Simulation summary

Fe₂CoPt₃ (Cmmm, no. 65) by EAM (force field) → mean atomic volume 12.8 Å³/atom
AlGa (R-3m), -0.5% biaxial strain in the (0001) plane by HSE06 (remark: doubtful: the k-mesh, or the interpolation on it, may be too coarse) → mean atomic volume 17.0 Å³/atom
AcAgSO6 (P312) by rMS-RPBEl → mean atomic volume 13.5 Å³/atom
C₂₄H₁₈N₆ (P1̄, no. 2) by rVV10 → mean atomic volume 9.7 Å³/atom [experiment: volume 10.20 Å³/atom (298 K, diffraction)]
C₁₂H₃₂N₂Se₉ (C2, no. 5) by HSE06+D3(BJ) → mean atomic volume 12.6 Å³/atom
diindium selenide (C2/m, no. 12) by PBEsol → mean atomic volume 26.5 Å³/atom
TiSOCl₆ (P1̄, no. 2), under 2 GPa by rev-vdW-DF2 → mean atomic volume 21.6 Å³/atom
Ta₆WSi (Pm3̄, no. 200) by PBEsol → mean atomic volume 16.9 Å³/atom
Mn2NbTe4 (C2/m) by PBEsol → mean atomic volume 22.6 Å³/atom
CoAu3Ta4 (P-3m1) by PET-OMat-S (machine-learned potential) → mean atomic volume 19.3 Å³/atom
Ga₂Al₂Se₃S (P3m1, no. 156), under 4 GPa by PET-OMAD-S+D3(BJ) (machine-learned potential) → mean atomic volume 20.7 Å³/atom
HfTaTi₂O₈ (C2/m, no. 12), under biaxial strain of +1.5% in the (001) plane by PBEsol → mean atomic volume 11.4 Å³/atom
rock salt ytterbium monoarsenide by LDA → mean atomic volume 22.2 Å³/atom [experiment: volume 23.12 Å³/atom (diffraction)]
C₁₀H₈As₃O₆Nb (C2, no. 5) by r2SCAN+D3(BJ) → mean atomic volume 13.5 Å³/atom
TaTiCo₄Al₂ (P4/mmm, no. 123) by PBEsol → mean atomic volume 12.4 Å³/atom
Cd2YPt (Cmcm) by r2SCAN → mean atomic volume 21.7 Å³/atom
TiPd2 (I4/mmm), at 15 GPa by AM05 → mean atomic volume 13.9 Å³/atom
Co₈P₈Te₅Se₃ (P1, no. 1), under biaxial strain of -3% in the (001) plane by HSE06 → mean atomic volume 15.1 Å³/atom
BiSbP2Te6 (Cm), -4.5% biaxial strain in the (100) plane by rev-vdW-DF2 → mean atomic volume 29.0 Å³/atom
Ta₁₂RhAuSb₂ (Pmm2, no. 25) by r2SCAN+SOC → mean atomic volume 17.8 Å³/atom
C₁₈H₁₀Cl₂O₂S₂ (P1̄, no. 2), under 1.5 GPa by rVV10 → mean atomic volume 10.2 Å³/atom [experiment: C18H10Cl2O2S2 (P-1) at ambient pressure: volume 11.20 Å³/atom (130 K, diffraction)]
gadolinium ditelluride (P4/nmm, no. 129), under uniaxial strain of +1% in the [001] direction by PBEsol → mean atomic volume 28.5 Å³/atom
ScPb2TaO6 (P4/mbm) by r2SCAN → mean atomic volume 13.4 Å³/atom
monoclinic zirconium oxide by HSE06 → mean atomic volume 11.7 Å³/atom [experiment: volume 11.88 Å³/atom (diffraction)]